formula	space group	functional	cell volume per atom [A^3/atom]	experimental value
Na$_{2}$PtGe$_{3}$	P6$_{3}$/mmc	DFT (r2SCAN)	18.1	-
ZrCuPS	Pnma	DFT (r2SCAN)	18.3	-
NaBeB3O6	Pna21	DFT (r2SCAN)	10.8	volume 10.85 Å³/atom (293 K, diffraction)
spinel MgIn$_{2}$S$_{4}$	-	hybrid DFT (HSE06)	22.4	volume 21.80 Å³/atom (diffraction)
Ga$_{2}$AlAs$_{3}$	C2	HSEsol	22.4	-
WMo3S8	P63/mmc	HSE06+D3	16.8	-
Ag$_{3}$SbS$_{3}$	P2$_{1}$/c	r²SCAN+rVV10	21.4	volume 21.49 Å³/atom (diffraction)
MgCdBiSb$_{3}$	P1	r²SCAN+rVV10	31.4	-
Ge$_{4}$SbTe$_{4}$	P3m1	r²SCAN+rVV10	27.6	-
Zn3BeAl8O16	P63mc	DFT (r2SCAN)	9.2	-
WOF$_{3}$	P2$_{1}$2$_{1}$2$_{1}$	r²SCAN+U	13.1	-
tetragonal DyCu2Si2	I4/mmm	DFT (r2SCAN)	15.5	-